NbHf2TiO8 (space group P2), -1.5% [010] uniaxial strain; r2SCAN meta-GGA; net spin moment: 0.1 μB/atom
B2 CaCd (space group Pm-3m); DFT (PBE) (remark: without LO-TO splitting); highest-frequency Γ mode without LO–TO splitting: 140 cm-1
Pb3Ti2SnO9 (space group P4mm), +1.5% biaxial strain in the (001) plane; DFT (PBE); computed bandgap: 1.7 eV
Au2Cs2I3Cl3 (space group Fmm2), -3.6% [001] uniaxial strain; PBE0@PBE; computed minimum direct band gap: 1.694 eV
Zn2HgBeTe4 (space group C2); DFT-LDA; hole eff. mass (directional harmonic avg.): 0.178 m0
GaAg6Sb (space group P-6m2); PET-OMAD-S (machine-learned potential); B_0: 95 GPa
MgCd3Zn2O6 (space group Cm); DFT (PBE); unit-cell parameter a: 18.37 Å; b lattice parameter: 3.442 Å; length of lattice vector c: 5.448 Å; ρ: 5.671 g/cm3; ⟨d_NN⟩: 2.064 Å; conventional unit cell angle β: 90.08 °
MoV2TaSe6 (space group R3); DFT (PBEsol); net spin moment: 0.3 μB/atom
perovskite NiKF3 (space group Pm-3m), biaxial ε_∥ = -0.8%, (001) plane; RPBE (remark: doubtful); average volume per atom: 14 Å³/atom
h-BN; DFT-LDA; average volume per atom: 9 Å³/atom [experiment: volume 9.04 Å³/atom (diffraction)]
SnSiO4 (space group P63), -2% biaxial strain in the (0001) plane; DFT (PBE); average volume per atom: 19 Å³/atom
inverse perovskite InLa3N; r2SCAN meta-GGA; unit-cell parameter a: 5.138 Å; ρ: 6.679 g/cm3; ⟨d_NN⟩: 2.782 Å; shortest In–neighbor distance in the first coordination shell: 3.633 Å; distance from indium to the furthest atom in its first coordination sphere: 3.633 Å [experiment: a = 5.102 Å (single crystal, single-crystal diffraction), density 6.821 g/cm³ (cubic, calculated from X-ray lattice parameter)]